Simulation summary

intermetallic InBe4Au3 in No. 146 was studied in PBE, where its volume equals 13.8 Å³/atom.
NaAlAsI in Fmmm (-0.5% biaxial strain in the (010) plane) was studied in PBE, where its volume equals 27.8 Å³/atom.
Mg5ZnS6 in C2/m was studied in WC, where its volume equals 17.5 Å³/atom.
Within r2SCAN, Ag3CuIn8 in C222 (-2.4% uniaxial strain along [100]) is found to have a volume of 21.6 Å³/atom.
Within PBEsol, HfZr6TiN8 (hafnium zirconium titanium nitride) in No. 10 (ε_[010] = +3%, uniaxial) is found to have a volume of 11.6 Å³/atom.
Within PBE, K3BrI2 in No. 164 is found to have a volume of 43.0 Å³/atom.
HfZrTi2N4 (hafnium zirconium titanium nitride) in No. 65 ((001) plane strained biaxially by +4.5%) was studied in PW91, where its volume equals 11.6 Å³/atom.
intermetallic AuPb2Sn2 in No. 37 was studied in PBEsol, where its volume equals 26.6 Å³/atom.
Within SevenNet-0 (machine-learned potential), KLaAu4O8 (potassium lanthanum gold oxide) in No. 82 ((001) plane strained biaxially by +2%) is found to have a volume of 15.4 Å³/atom.
Within optB88-vdW, L12 MgAg3 in Pm-3m is found to have a volume of 17.7 Å³/atom. Experimentally, it has a volume of 17.34 Å³/atom (diffraction).
Within PBEsol, La3ScO6 in R3 is found to have a volume of 15.4 Å³/atom.
K2S3 in Cmc21 was studied in r2SCAN, where its volume equals 27.3 Å³/atom. Measurements on it find a volume of 27.08 Å³/atom (diffraction).
Within PBEsol, HfSi2C3 in No. 186 is found to have a volume of 12.0 Å³/atom.
CoN in F-43m (-1.2% uniaxial strain along [111]) was studied in PBE, where its volume equals 9.6 Å³/atom.
Within PBE, In2AlAsSb2 in Imm2 (-1.5% biaxial strain in the (001) plane) is found to have a volume of 31.4 Å³/atom.
Within MACE-MPA-0 (machine-learned potential), LaFe2AsN in Cmcm (-1% biaxial strain in the (100) plane) is found to have a volume of 14.3 Å³/atom.
Within PBE+D4, CdZnO2 (cadmium zinc oxide) in No. 160 ((11-20) plane strained biaxially by +1%) is found to have a volume of 14.4 Å³/atom.
Within r2SCAN, intermetallic Na2Zn in No. 140 (remark: doubtful: it relaxed to a cell whose proportions differ from the given one's by over 8%) is found to have a volume of 26.1 Å³/atom.
Within PBEsol, InWO3 (indium tungsten oxide) in No. 221 (ε_[001] = -1.5%, uniaxial) is found to have a volume of 12.3 Å³/atom.
hcp Zn in P63/mmc (+0.75% biaxial strain in the (11-20) plane) was studied in SevenNet-l3i5 (machine-learned potential), where its volume equals 15.6 Å³/atom. As measured, unstrained Zn (P63/mmc) has a volume of 15.21 Å³/atom (diffraction).
TaPtS4 (tantalum platinum sulfide) in No. 10 was studied in r2SCAN+D3(BJ), where its volume equals 19.9 Å³/atom.
intermetallic RuIn3 in No. 136 (ε_[110] = -1.5%, uniaxial) was studied in SevenNet-l3i5 (machine-learned potential), where its volume equals 23.1 Å³/atom.
Sn2SbNbO6 in No. 123 was studied in SevenNet-0 (machine-learned potential), where its volume equals 14.5 Å³/atom.
Within MACE-MPA-0 (machine-learned potential), Sc2GaN3 in P-6m2 is found to have a volume of 12.8 Å³/atom.
Within MACE-MPA-0 (machine-learned potential), In5Al2P2As5 in No. 160 is found to have a volume of 26.9 Å³/atom.
Within PBEsol, intermetallic ThLa in No. 221 is found to have a volume of 31.8 Å³/atom.
lanthanum scandate (LaScO3) in No. 156 was studied in MACE-MPA-0 (machine-learned potential), where its volume equals 14.3 Å³/atom. Experimentally, LaScO3 (Pnma) has a volume of 13.31 Å³/atom (diffraction).
InWAs3 (indium tungsten arsenide) in No. 167 was studied in PBEsol, where its volume equals 21.3 Å³/atom.
Within PET-OMat-S (machine-learned potential), LaBiAl2O6 in P42/mcm is found to have a volume of 11.1 Å³/atom.
Within LAK, Ta2CSi in No. 166 is found to have a volume of 14.3 Å³/atom.
Within MACE-MPA-0 (machine-learned potential), CdHgPCl in No. 25 ((010) plane strained biaxially by -2.4%) is found to have a volume of 28.3 Å³/atom.
La2CrC4 (lanthanum chromium carbide) in No. 72 was studied in PBE, where its volume equals 15.4 Å³/atom.